Gd4SnPTe2 (space group P2/m) (P2/m order with 46% unlike pairs) was studied in r2SCAN, where its volume equals 28.9 Å³/atom.
Within SCAN+rVV10, GaSb3P3As (space group No. 6) is found to have a volume of 22.8 Å³/atom.
Within r2SCAN, YbCl2 (space group Pnnm) is found to have a volume of 26.6 Å³/atom. As measured, YbCl2 (Pbca) has a volume of 25.61 Å³/atom (diffraction).
Fe3Cu4 (space group No. 146) (+3% biaxial strain in the (10-10) plane) was studied in PBEsol, where its volume equals 11.6 Å³/atom.
CaIrGaSn (space group No. 36) (at 2 GPa) was studied in r2SCAN, where its volume equals 20.1 Å³/atom.
Ir4Zn3Sn (space group I4/mmm) was studied in r2SCAN, where its volume equals 14.3 Å³/atom.
Within LDA, CsGa6 (space group No. 221) is found to have a volume of 30.1 Å³/atom.
CsBrF6 (space group No. 166) (+3% uniaxial strain along [0001]) was studied in r2SCAN, where its volume equals 18.7 Å³/atom. Experimentally, unstrained CsBrF6 (R-3) has a volume of 17.48 Å³/atom (diffraction).
Within PBEsol, AgCuHgZrS4 (space group I-4) is found to have a volume of 22.2 Å³/atom.
Zr3P (space group No. 82) was studied in BEEF-vdW, where its volume equals 19.8 Å³/atom.
Cd3Zn4SSe6 (space group No. 8) was studied in PBEsol, where its volume equals 24.2 Å³/atom.
Within r2SCAN, W2B3 (space group No. 44) (+1% biaxial strain in the (100) plane) is found to have a volume of 9.9 Å³/atom.
Within optB88-vdW, Hf2SnSe6 (space group No. 162) is found to have a volume of 26.0 Å³/atom.
Ga2Al5P7 (space group No. 160) (-2% uniaxial strain along [11-20]) was studied in PBEsol, where its volume equals 20.2 Å³/atom.
Within PBEsol, Sc2Se3 (space group No. 70) is found to have a volume of 23.2 Å³/atom.
Within PBEsol, Sc5IrIn4 (space group No. 123) (+0.5% biaxial strain in the (001) plane) is found to have a volume of 20.7 Å³/atom.
Cs2Tl2NiPdSe4 (space group No. 25) was studied in r2SCAN+rVV10, where its volume equals 28.9 Å³/atom.
Ag2HgZrS2Te2 (space group No. 5) was studied in PBEsol, where its volume equals 27.8 Å³/atom.
wolframite-type InNbO4 (+1.6% uniaxial strain along [100]) was studied in MACE-MPA-0 (machine-learned potential), where its volume equals 12.7 Å³/atom. As measured, unstrained InNbO4 (P2/c) has a volume of 11.96 Å³/atom (diffraction).
Ti2CN (space group No. 156) was studied in r2SCAN, where its volume equals 9.9 Å³/atom.
Ca4SnGeTe6 (space group C2/m) was studied in LDA, where its volume equals 29.8 Å³/atom.
Within r2SCAN, TlGeTe3 (space group No. 11) (at 1 GPa) (remark: doubtful: the cells may differ in a second way, such as a distortion that only some of them made, so their differences needn't come from the stated change) is found to have a volume of 30.2 Å³/atom.
SrO (space group Pm-3m) (at 10 GPa) was studied in r2SCAN, where its volume equals 13.9 Å³/atom. In the lab, SrO (Fm-3m) at ambient pressure shows a volume of 17.19 Å³/atom (298 K, diffraction).
Within PET-OMat-S (machine-learned potential), RbFeF6 (space group No. 166) is found to have a volume of 16.6 Å³/atom.
Within PET-OMAD-S (machine-learned potential), Zn2In2GaGe (space group No. 2) (P-1 order with 67% unlike pairs) is found to have a volume of 19.5 Å³/atom.
Within PBEsol, YNiIn (space group No. 62) is found to have a volume of 19.5 Å³/atom.
Sn4GeSi3 (space group Cm) was studied in r2SCAN, where its volume equals 27.5 Å³/atom.
Within MACE-MPA-0 (machine-learned potential), Ti2Pt2InSb (space group No. 122) (+1.2% biaxial strain in the (001) plane) is found to have a volume of 20.4 Å³/atom.
CdHg3Te4 (space group No. 160) was studied in SevenNet-l3i5 (machine-learned potential), where its volume equals 36.8 Å³/atom.
Within PBEsol, Li2ZnTi3O8 (space group No. 198) is found to have a volume of 10.3 Å³/atom.
D03-ordered Fe3Al (-3.6% uniaxial strain along [111]) was studied in PBEsol, where its volume equals 11.1 Å³/atom.
Within rev-vdW-DF2, WTiS2Se2 (space group P-6m2) is found to have a volume of 19.7 Å³/atom.